| compound | symmetry | case | functional | volume [Å³ per atom] | expt. |
|---|---|---|---|---|---|
| Zr5SSe9 | P3m1 | - | PET-OMat-S+D3(BJ) (machine-learned potential) | 24.1 | - |
| TiSi3NbC5 | P3m1, trigonal | uniaxially strained by -1% along [0001] | GGA-PBEsol | 11.5 | - |
| Al2InLuO6 | P4/mmm, tetragonal | - | rev-vdW-DF2 | 10.0 | - |
| fluorite-type MgH2 | - | - | r2SCAN+D3(BJ) | 8.6 | MgH2 (P42/mnm): volume 10.27 Å³/atom (diffraction) |